First-principles data

| formula | symmetry | case | functional | remark | result | experiment |
|---|---|---|---|---|---|---|
| tetradymite-type Sb2Te2Se | - | - | BLYP | it relaxed far from the starting structure | formation enthalpy -0.15 eV/atom | - |
| SiP2O7 | Pa-3 | - | r2SCANh | - | calculated minimum direct band gap 7.77 eV | - |
| cubic Co3O4 | - | - | optB88-vdW | - | C33 304 GPa; C44 92.5 GPa; C66 92.5 GPa | - |
| orthorhombic SiP | Cmc21 | - | GGA-PBE | it relaxed far from the starting structure | length of lattice vector b 20.569 Å; unit-cell parameter c 15.898 Å | a = 3.526, b = 20.563, c = 13.666 Å (single crystal, 293 K, single-crystal X-ray diffraction, on the paper's own axes) |
| rhombohedral perovskite CsGeI3 | - | - | PBE+D3 | - | volume per atom 41.8 A^3/atom | volume 42.79 Å³/atom (293 K, diffraction) |
| monoclinic Cu6Sn5 | - | - | vdW-DF-cx | - | volume per atom 17.6 A^3/atom | volume 17.78 Å³/atom (diffraction) |
| Fe2GeO4 | Fd-3m | on the r2SCAN+U structure | B3LYP | - | calculated energy gap 2.54 eV | optical gap 2.3 eV (spinel, single crystal, approximate, optical absorption edge) |
| Fe2BP3O12 | P6_3/m | on the r2SCAN+U structure | r2SCAN0 | - | calculated energy gap 5.55 eV | - |
| L12 PdCu3 | Pm-3m | - | GGA-PBE | - | formation enthalpy -0.10 eV/atom | - |
| bixbyite Dy2O3 | - | - | HSE06 | - | formation enthalpy -3.71 eV/atom | formation enthalpy -1863.1 kJ/mol (298 K) |
| K3GdF6 | P2_1/c | - | r2SCAN+rVV10 | - | calculated minimum direct band gap 6.39 eV | - |
| RuO2 | P4_2/mnm | - | BEEF-vdW | - | m_spin(Ru) 0.00 Bohr magnetons | - |
| B11 ZrAg | - | - | GGA-PBEsol | - | formation enthalpy -0.16 eV/atom | - |
| CuB2O4 | I-42d | on the r2SCAN+U structure | HSE06 | on the structure from r²SCAN+U | electronic dielectric constant 3.15 | - |
| L12 Cu3Au | Pm-3m | - | rev-vdW-DF2 | - | cell length a 3.758 Å | a = 3.749 Å (AuCu3 I type (L1_2)) |
| Rb4Ge(P2Se6)2 | Pca2_1 | - | HSE06+D3 | - | cell length a 13.870 Å; length of lattice vector b 7.157 Å; unit-cell parameter c 23.895 Å | a = 14.188, b = 7.357, c = 24.291 Å (293 K, diffraction, on the paper's own axes) |
| Cr3Ir | Pm-3n | - | vdW-DF-cx | - | longitudinal sound speed 5.61 km/s; transverse sound velocity 3.07 km/s; Debye temperature θ_D 439 K | Debye temperature 449 K (calorimetric, specific heat) |
| B2 LaAg | - | - | SCAN | - | cell length a 3.799 Å | a = 3.792 Å (1.8 K, neutron diffraction) |
| KSbSe2 | P-1 | - | HSE06 | it relaxed far from the starting structure | volume per atom 34.0 A^3/atom | volume 30.48 Å³/atom (diffraction) |
| diaspore (AlO(OH)) | Pnma | - | optB88-vdW | - | bulk modulus K 152 GPa | bulk modulus 145.3 GPa (ultrasonics by Haussühl) |
| iridarsenite (IrAs2) | P21/c | - | r2SCAN+rVV10 | - | formation enthalpy -0.56 eV/atom | - |
| C15 NbCr2 | Fd-3m | - | r²SCAN | - | G (polycrystalline average) 64.1 GPa; Young's modulus (isotropic average) 177 GPa; Poisson's ratio (polycrystalline average) 0.379; C11 312 GPa; C12 209 GPa; C13 209 GPa | shear modulus 81.7 GPa (experiment quoted from Thoma et al. 1997), Young's modulus 220 GPa (Laves, 298 K, approximate value), Poisson's ratio 0.32 (experiment quoted from Thoma et al. 1997) |
| HgCr2S4 | Fd-3m | - | r2SCAN+D4 | with HSE06's ε∞ | highest Γ phonon frequency (with NAC) 389 cm⁻¹ | - |
| empressite (AgTe) | - | - | optB86b-vdW | - | cell length a 19.959 Å; length of lattice vector b 8.932 Å; unit-cell parameter c 4.630 Å | a = 20.1, b = 8.882, c = 4.614 Å (diffraction, on the paper's own axes) |
| K2Zn(CN)4 | Fd-3m | - | r2SCAN0 | - | C33 27.4 GPa; C44 3.7 GPa; C66 3.7 GPa | - |
| NH4Cl phase III | - | - | rev-vdW-DF2 | - | G (polycrystalline average) 14.9 GPa; Young's modulus (isotropic average) 37.6 GPa; Poisson's ratio (polycrystalline average) 0.262; C11 46.8 GPa; C12 16.2 GPa; C13 16.2 GPa | - |
| MnPS3 | C2/m | - | HSE06+D3 | D3 may have made this false | calculated energy gap 2.88 eV | band gap 3.0 eV |
| GaMo4S8 | F-43m | - | AM05 | - | cell length a 9.674 Å | a = 9.74 Å (diffraction) |
| beta-Ag2MoO4 | - | - | RPBE | - | formation enthalpy -1.11 eV/atom | formation enthalpy -200.4 kcal/mol |
| KEuGeS4 | P2_1 | - | r2SCAN0 | - | calculated energy gap 2.07 eV | band gap 1.71 eV |
| half-Heusler TiCoSb | - | - | PBE+U | - | volume per atom 17.0 A^3/atom | - |
| B20 MnSi | - | - | optB88-vdW | - | volume per atom 11.6 A^3/atom | volume 11.82 Å³/atom (diffraction) |